{"compound": "Na₂BaZnV₂O₈", "space_group": "P3̄m1, trigonal", "method": "r2SCAN meta-GGA", "enthalpy of formation [eV atom⁻¹]": -2.56}
{"compound": "Sc₂CI₂", "space_group": "R3̄m, rhombohedral", "method": "HSE06 hybrid DFT", "computed band gap Eg [eV]": 0.70}
{"compound": "Sr₃Al₂O₅Cl₂", "space_group": "I4/mmm, tetragonal", "method": "r²SCAN+rVV10", "calculated density [g/cm³]": 4.47, "energy relative to the most stable decomposition products [meV/atom]": 41, "cohesive energy [eV atom⁻¹]": 5.73}
{"compound": "Pt/Ir/Ru(0001) at −0.6% strain, 300 °C, 10000 Pa", "method": "RPBE", "minimum energy change for swapping with a second-layer atom [eV]": 0.77, "O + H barrier height [eV]": 0.64, "activation barrier for OH + H [eV]": 0.26}
{"compound": "HO–Si–Si–F dimers", "method": "DFT (PBE)", "strain and crowding energy E_strain+crowding [eV per dimer]": 0.15, "E_ion [eV]": 5.18}
{"compound": "(310) CsCl-type RhBe surface", "method": "r2SCAN meta-GGA", "surface energy σ [J/m^2]": 2.53}
{"compound": "SrCa4O5", "space_group": "R-3m", "system": "permittivity: HSE06", "method": "an optimally tuned hybrid (PBE-based, from HSE06's permittivity)", "optimally tuned αSR [%]": 27.4, "position variance ⟨r²⟩ − ⟨r⟩² of the tuning Wannier function [Å²]": 1.27}
{"compound": "(001) ScPS surface", "space_group": "Pnma, orthorhombic", "method": "r2SCAN meta-GGA", "surface energy σ [J/m^2]": 0.80}
{"compound": "GaAs with a GaP content of 40% and beryllium doping of 10^17.9 cm⁻³, for a growth temperature of 1000 °C and an anion share of 0.5", "method": "Our DFT code (r²SCAN)", "remark": "in holes, at the solubility limit", "log10 of the doping limit in cm⁻³": 20.55}
{"compound": "Pb₂SnO₆", "space_group": "P3̄1m, trigonal", "method": "r²SCAN+rVV10", "calculated density [g/cm³]": 8.31, "energy relative to the most stable decomposition products [meV/atom]": 195, "cohesive energy [eV atom⁻¹]": 4.12}
{"compound": "Sc3ZnO", "space_group": "Pm-3m", "method": "PBEsol, harmonic", "lowest Γ-point optical phonon frequency (PBEsol, negative if imaginary) [cm⁻¹]": 143, "ω_max(Γ) (PBEsol, no NAC) [cm⁻¹]": 516, "lowest cell-doubling zone-boundary phonon frequency from PBEsol (imaginary frequencies given as negative) [cm⁻¹]": 18, "most negative phonon frequency (PBEsol, 0 if no imaginary modes) [cm⁻¹]": 0, "maximum phonon frequency (PBEsol) [cm⁻¹]": 516, "mean vibrational frequency calculated with the PBEsol functional [cm⁻¹]": 243}
{"compound": "Th3GeO8", "space_group": "I-42m", "method": "r2SCAN meta-GGA", "magnetic moment per atom [μB per atom]": 0.00}
{"compound": "surface of H₃CO–Si–Si–NH₂ dimers strained by +1.8%", "method": "VASP (PBE, half hole)", "ΔBE(Si 2p, left atom) [eV]": 0.74, "Si 2p binding energy shift of the right atom [eV]": 0.54}
{"compound": "AcMg₂Pd₂", "space_group": "P3̄m1, trigonal", "method": "r2SCAN meta-GGA", "magnetic moment per atom [μB per atom]": 0.00}
{"compound": "ErNiSi₂", "space_group": "Cmcm, orthorhombic", "method": "r2SCAN meta-GGA", "enthalpy of formation [eV atom⁻¹]": -0.86}
{"compound": "PdAl₃", "space_group": "Cmcm, orthorhombic", "method": "r2SCAN meta-GGA", "magnetic moment per atom [μB per atom]": 0.00}
{"compound": "CaTiF₆", "space_group": "R3̄, rhombohedral", "method": "r2SCAN meta-GGA", "self-trapping energy of the hole polaron [eV]": 1.97, "self-trapped hole level depth [eV]": 4.51, "self-trapped hole (STH) migration energy [eV]": 0.55}
{"compound": "ScMg₂", "space_group": "I4/mmm, tetragonal", "method": "r2SCAN meta-GGA", "enthalpy of formation [eV atom⁻¹]": -0.03}
{"compound": "TiSeCl", "space_group": "P21/m", "method": "r²SCAN+rVV10", "energy per unit area required to peel a layer from the bulk [meV/Å²]": 16.6}
{"compound": "NiAs-type VS", "space_group": "P6₃/mmc, hexagonal", "system": "no spin", "method": "r²SCAN+rVV10", "average volume per atom [Å³/atom]": 13.1, "measured": "VS (P63/mmc): volume 14.21 Å³/atom (diffraction)"}
{"compound": "SnS₂", "space_group": "P6₃/mmc, hexagonal", "method": "r²SCAN+rVV10", "magnetic moment per atom [μB per atom]": 0.00}
{"compound": "In2O3: In2O3 with 2 F and 1 H added, in charge state −1, structure 8f7739", "method": "Our DFT code (PBEsol)", "energy difference ΔE with respect to the starting configuration [eV]": 0.07}
{"compound": "(102) Hg₂SO₄ surface", "space_group": "P2/c, monoclinic", "method": "r²SCAN+rVV10", "ionization potential (semilocal DFT) [eV]": 7.03, "depth of the conduction band minimum below the vacuum level in semilocal DFT [eV]": 4.46}
{"compound": "Cu₂O containing 10^16 Li atoms/cm³, grown at 1100 °C and anion richness 1 (0 = anion-poor, 1 = anion-rich)", "method": "HSE06 with PBEsol spin-orbit shift", "EA − EV [eV]": 0.145}